Computed values

crystal, space group, case, theory, remark, result, measured
CsAs4O6F, C2, -, HSE06+D3, -, energy of formation -1.3 eV per atom, -
LaPtSb, F-43m, -, r2SCAN, -, energy of the cheapest swap of two unlike atoms 4.51 eV, -
ThSiO4, I41/amd, -, r2SCAN, -, hole self-trapping energy 0.42 eV; depth of the self-trapped hole's level 1.63 eV, -
LaIn3, Pm-3m, (100) slab, r2SCAN, -, surface energy 0.8 J/m², -
GeS2, P42/nmc, -, r2SCAN+rVV10, -, energy of formation -0.4 eV per atom, GeS2 (phase not stated): formation enthalpy = -125.4 kJ/mol (298 K)
ScNi3, Pmmn, -, r2SCAN, the magnetic order is undecided, net moment 0.0 μB per atom, -
NdOCl, P4/nmm, -, LDA, 4f levels left out, calculated least direct gap 4.37 eV, NdOCl (P4/nmm): band gap = 4.57 eV (nanostructure)
NdMg5Ni, Cmcm, -, r2SCAN, 4f moments left out, net moment 0.0 μB per atom, -
HgF2, P-3m1, -, r2SCAN+rVV10, -, energy of formation -1.6 eV per atom, HgF2 (Fm-3m): formation enthalpy = -422.58 kJ/mol (298 K)
"SiO2: α-quartz with 1 C and 3 N added, and 2 O removed, structure e432fb", -, -, r2SCAN, -, energy from the start -0.42 eV, -
YScAg2, Fm-3m, -, PBE, -, net moment 0.0 μB per atom, -
LuGeSbO6, P312, -, r2SCAN, -, energy of formation -2.3 eV per atom, -